When TlInSSe [R3m, rhombohedral] is calculated with PBE, the E_form is -0.58 eV atom⁻¹. When hcp Ta [P63/mmc] is calculated with PBE, the V/N is 18.7 Å³ per atom. In experiments on Ta (P-421m), the volume is 18.41 Å³/atom (diffraction). We ran PW91 on niccolite (NiAs) and found that its E_form is -0.20 eV atom⁻¹. In the lab, NiAs (P63/mmc) shows a formation enthalpy of -72 kJ/mol (hexagonal, 298 K). We ran PET-OMat-S (machine-learned potential) on In3Ga2Sb4As [Imm2, orthorhombic] and found that its isotropic shear modulus μ (Hill approximation) is 21.58 GPa, its E_VRH is 54.99 GPa, its Poisson's ratio from the Hill-averaged bulk and shear moduli is 0.274, its empirically estimated Vickers hardness is 3.258 GPa, its longitudinal wave velocity of the polycrystalline aggregate is 3.602 km s⁻¹ and its transverse elastic wave velocity in the polycrystal is 2.009 km s⁻¹. We ran rev-vdW-DF2 on WHfS4 [P-3m1, trigonal] (in the unit cell of WMoS4) and found that its density of states within about 0.4 eV of the Fermi energy is 0.166 states/eV per atom. When Ba2BiTaO6 [Pmm2, orthorhombic] (biaxial ε∥ = +3%, (100) plane) is calculated with HSE06@PBE, the calculated minimum vertical band gap is 3.227 eV. Measurements on Ba2BiTaO6 (R-3) find a band gap of 3.2 eV (film, 40 nm, optical absorption). We ran PBEsol on Ge3Sn [P3m1, trigonal] and found that its V/N is 25.7 Å³ per atom. When corundum-type Ti2O3 [R-3c] (+0.5% uniaxial strain along [11-20]) is calculated with LDA (remark: doubtful), the density of states within about 0.2 eV of the Fermi energy is 0.423 states/eV per atom.